{"compound": "C2N2Nb3Zr", "space_group": "P4/mmm", "system": "in the TiNb3C2N2 lattice", "method": "r²SCAN-L", "mean density of states in a window of roughly ±0.2 eV centred on EF [states/eV per atom]": 0.369}
{"compound": "α-quartz SiO2", "space_group": "P3221", "system": "at 4.5 GPa", "method": "DFT (PBEsol)", "calculated smallest direct gap [eV]": 6.182, "measured": "SiO2 (P42/mnm) at ambient pressure: optical gap = 8.75 eV (single crystal, 290 K, optical absorption threshold)"}
{"compound": "InO4W", "space_group": "P21/c", "system": "uniaxial ε_[100] = -3.6%, ε⊥ = 0", "method": "DFT (r2SCAN)", "mean density of states in a window of roughly ±0.4 eV centred on EF [states/eV per atom]": 0.385, "E_strain [meV per atom]": 13.45, "axial stress under uniaxial loading (tensile positive) [GPa]": -10.20}
{"compound": "Mg3BN3", "space_group": "P4/mmm", "method": "PET-OMAD-S (machine-learned potential)", "incompressibility [GPa]": 121}